Q: What does r2SCAN give for an O atom (bonded to 1 Ga and 2 Zn; 3.60 Å from the defect) at interstitial H (charge +1; as a hydroxyl; nearest metals Ga at 2.5 Å, Ga at 2.6 Å, Ga at 2.7 Å, In at 2.8 Å and Zn at 2.8 Å) in amorphous InGaZnO4 (cooled at 270 K/ps) (remark: not checked against measurements; a learned potential made the glass; without the cell's charged background, about 0.2 eV higher per unit of positive charge; with the core hole its sign may differ)?
A: The initial-state chemical shift of the O 1s binding energy from its mean in the defect-free film is 0.09 eV and the initial-state O 1s core-level binding energy shift relative to the same atom in the defect-free structure is 0.07 eV.

Task: estimate the optB88-vdW//rev-vdW-DF2 result for the reaction Rh(acac)(CO)2* → Rh(CH3C(O)CHC(CH2)O)(CO)2* + H* on Rh(111) precovered with 1.3 acac per nm² (1.57 nm² cell, acac: acetylacetonate) (remark: the same calculation in rev-vdW-DF2 missed its lab check on clean surfaces' barriers).
Answer: E_a from the adsorbed reactant 0.58 eV, E_TS relative to the gas-phase reactant -2.72 eV and ΔE_a,app (covered − clean), with gas-phase reference states 0.12 eV

Q: What does harmonic transition-state theory on optB88-vdW//rev-vdW-DF2 give for the reaction CHCHCHCH* + O* → CHCHCHC* + OH* on the Mo(110) surface (remark: the same calculation in rev-vdW-DF2 missed its lab check on barriers)?
A: The log₁₀(k_1/s⁻¹), forward step, per site with θ = 1 for each adsorbed reactant, T = 200 °C is 0.1, the log₁₀(k_1/s⁻¹), forward step, per site with θ = 1 for each adsorbed reactant, T = 300 °C is 2.3, the log₁₀(k_1/s⁻¹), forward step, per site with θ = 1 for each adsorbed reactant, T = 400 °C is 3.9 and the log10 of the site-normalized backward rate constant in s⁻¹ at unit coverages, 300 °C is 9.0.

Task: estimate the PBEsol on HSE06 geometries result for the Zn_Si–Sn_Si complex in Si (charge -1, spin 1/2, about C3v symmetry, nucleus: Si with 4 Si at 2.35 to 2.36 Å, 7.67 Å from the atom with the most spin, mean of 3 alike) (remark: the isotropic part lacks core polarization).
Answer: ²⁹Si isotropic hyperfine coupling constant -8.26 MHz and ²⁹Si anisotropic hyperfine parameter b (with A∥ = a + 2b) -1.78 MHz

Task: estimate the PBEsol result for tetragonal (P42/nmc) Hf0.5Zr0.5O2 doped with 6.25 at.% C (cation basis) (zero stress, one Hf15Zr15C2O64 special quasirandom structure (SQS)) (remark: not checked against measurements; the tetragonal cell is distorted, and is tetragonal only on average).
Answer: direction-averaged optical permittivity 5.16

Task: estimate the rev-vdW-DF2 result for rock-salt VC (Fm-3m).
Answer: cell volume per atom 8.9 Å³ per atom
In the lab, it shows a volume of 9.14 Å³/atom (diffraction).

Task: estimate the r2SCAN result for the O_N–C_Si complex in beta-Si3N4 (charge +1, Cs symmetry, atom: the defect's O, with 2 Si as neighbours).
Answer: Si–O–Si bond angle 131 degrees

Task: estimate the r2SCAN result for an O atom (bonded to 2 Ga and 1 Zn; 3.04 Å from the defect) at an O vacancy holding one H (charge -1; as H on metal; the missing O was bonded to 3 Ga; nearest metals Ga at 1.8 Å, Ga at 2.4 Å, Ga at 2.5 Å, Ga at 2.6 Å and Zn at 3.0 Å) in non-crystalline Ga-Zn oxide of metal composition Ga:Zn = 2:1 (remark: not checked against measurements; a learned potential made the glass; metals trap two of the electrons, and in HSE06 such forms are almost never as stable as charge +1; without the cell's charged background, about 0.2 eV higher per unit of positive charge; with the core hole its sign may differ).
Answer: initial-state chemical shift of the O 1s binding energy from its mean in the defect-free film -0.72 eV and initial-state O 1s core-level binding energy shift relative to the same atom in the defect-free structure -0.32 eV

Q: What does r2SCAN give for an O atom (bonded to 2 In and 2 Zn; 2.70 Å from the defect) at an O vacancy (charge +2; the missing O was bonded to 4 In; nearest metals In at 2.1 Å, In at 2.4 Å, In at 2.5 Å, In at 2.6 Å and Zn at 3.7 Å) in amorphous oxide with a metal composition of In:Ga:Zn = 5:1:3 (remark: not checked against measurements; a learned potential made the glass; without the cell's charged background, about 0.2 eV higher per unit of positive charge; with the core hole its sign may differ)?
A: The initial-state chemical shift of the O 1s binding energy from its mean in the defect-free film is 0.56 eV and the initial-state O 1s core-level binding energy shift relative to the same atom in the defect-free structure is 0.22 eV.

Task: estimate the ωB97M-V//ωB97X-D3(BJ) result for the gas-phase dissociative ionization e⁻ + SiMe(NC4H8) → SiMe + NC4H8⁺ (rearranged) + 2 e⁻ (ligand: pyrrolidino) (remark: not checked against measurements).
Answer: thermochemical threshold E_th(0 K) 9.22 eV

Task: estimate the DD-PBE0 on HSE06 geometries result for the V_O–Al_Hf complex in monoclinic HfO2 (P21/c, No. 14) (q = 0, S = 1/2, 3-fold coordinated O site with a mean Hf–O distance of 2.08 Å, approximate C1 symmetry).
Answer: N↑ − N↓ summed over all Al atoms 0.07 electrons, N↑ − N↓ summed over all Hf atoms 0.58 electrons and N↑ − N↓ summed over all O atoms 0.35 electrons

Task: estimate the r2SCAN result for an H atom (of a hydroxyl; nearest O at 0.985 and 1.74 Å; its O has In at 2.08 Å (which has 4 O), In at 2.15 Å (6 O)) at interstitial H (charge +1; as a hydroxyl; nearest metals Ga at 2.4 Å, In at 2.4 Å, In at 2.7 Å, Zn at 2.8 Å and Zn at 3.0 Å) in amorphous oxide with a metal composition of In:Ga:Zn = 2:1:2 (remark: such values missed their lab check, which had only other elements; a learned potential made the glass).
Answer: electric quadrupole coupling constant C_Q of the ²H nucleus 0.232 MHz and η_Q 0.07

Q: What does r2SCAN give for an O atom (bonded to 1 Ga and 3 Zn; 2.71 Å from the defect) at interstitial H (charge -1; as a hydroxyl; nearest metals Zn at 2.3 Å, Zn at 2.4 Å, In at 2.5 Å, Ga at 2.6 Å and Ga at 2.8 Å) in amorphous In-Ga-Zn oxide (In:Ga:Zn = 1:1:2) (remark: not checked against measurements; a learned potential made the glass; it may ionize in a larger cell; metals trap two of the electrons, and in HSE06 such forms are almost never as stable as charge +1; without the cell's charged background, about 0.2 eV higher per unit of positive charge; with the core hole its sign may differ)?
A: The initial-state chemical shift of the O 1s binding energy from its mean in the defect-free film is -0.07 eV and the initial-state O 1s core-level binding energy shift relative to the same atom in the defect-free structure is -0.51 eV.

Q: What does r2SCAN-D4//PBE0-D3(BJ) give for the gas-phase reaction GaMeF2 → GaF2 + Me (remark: not checked against measurements)?
A: The bond dissociation energy at 298 K (as an enthalpy) is 301.7 kJ/mol.

Task: estimate the r2SCAN result for an O atom (bonded to 4 In; 2.84 Å from the defect) at interstitial H (charge +1; as a hydroxyl; nearest metals In at 2.6 Å, In at 2.6 Å, In at 2.8 Å, In at 2.9 Å and In at 3.1 Å) in amorphous In-Ga-Zn oxide (In:Ga:Zn = 3:1:1) (remark: such values missed their lab check; a learned potential made the glass).
Answer: ¹⁷O quadrupolar coupling constant C_Q 1.83 MHz and η_Q 0.40

Task: estimate the r2SCAN result for V_O–2F complex near the interface of a-HfO2 on a-InGa3Zn2O8 (within non-crystalline HfO2, 5.8 Å from interface no. 1) (remark: one site in one model; shallow levels aren't counted).
Answer: most stable charge state over the full E_F range of the a-InGa3Zn2O8 bandgap 0.00 e

Task: estimate the r2SCAN+rVV10 result for TiO2:In,Sb (rutile, 4 In_Ti + 4 Sb_Ti in 8 f.u.) (lowest-energy config. found, stress = 0, SG P-421m) (remark: not checked against measurements).
Answer: calculated bandgap 1.47 eV

Q: What does PBEsol give for the noncentrosymmetric orthorhombic Pca2₁ polymorph of ZrO2 (stress-free, uniform polarization reversal through the tetragonal structure)?
A: The P_sp (half the switching charge along c) is 54.5 μC cm⁻².

Q: What does rev-vdW-DF2 give for loss of one H atom from adsorbed CH2CN to the surface, forming CHCN* and H*, on Si-terminated NiSi2(111) (remark: not checked against measurements)?
A: The reaction energy at infinite separation of the adsorbed species is 0.33 eV.

Task: estimate the PBE0-D3(BJ)//ωB97X-D3(BJ) result for the gas-phase protolysis Rh(CH2CHCHCH2)Cp + HCOOH → Rh(CH2CHCHCH2)(HCOO) + CpH (remark: the same calculation in ωB97M-V missed its lab check on transition metals' reaction enthalpies).
Answer: Δ_rH(298 K) 105.0 kJ/mol

Task: estimate the PBEsol result for polar orthorhombic (Pca21) HfO2 with Y on 6.25% of the cation sites and compensating vacancies on 1.56% of the O sites, with the dopants filling adjacent cation planes in turn, normal to the polar phase's b axis (stress-free, Hf30Y2O63 cell, uniform polarization reversal with the polar and spacer layers swapping roles) (remark: not checked against measurements; another path to the same state is lower).
Answer: energy barrier to polarisation reversal, ΔE_b 97.8 meV per formula unit

Task: estimate the ωB97M-V//ωB97X-D3(BJ) result for dissociative electron ionisation of isolated B(OH2) (products: B⁺, H2O, 2 e⁻) (remark: not checked against measurements; the neutral has a lower form).
Answer: thermochemical threshold E_th(0 K) 8.48 eV

Task: estimate the PBEsol result for randomly distributed Os vacancies in cubic OsSi (Pm-3m, No. 221) (c = 6.1/100 per lattice site, or 12% relative to Os sites only).
Answer: density 13.0 g cm⁻³ and volume change relative to the perfect crystal with the same number of lattice sites (uncertainty at least 0.5 percentage points) -1.9 %

Task: estimate the CCSD(T)//ωB97X-D3(BJ) result for the gas-phase conversion of PtCl2(CO)2 to Pt(HCOO)Cl(CO)2 via protonolysis by HCOOH with release of HCl (remark: the same calculation in ωB97M-V missed its lab check on transition metals' reaction enthalpies).
Answer: Δ_rH(298 K) 32.1 kJ/mol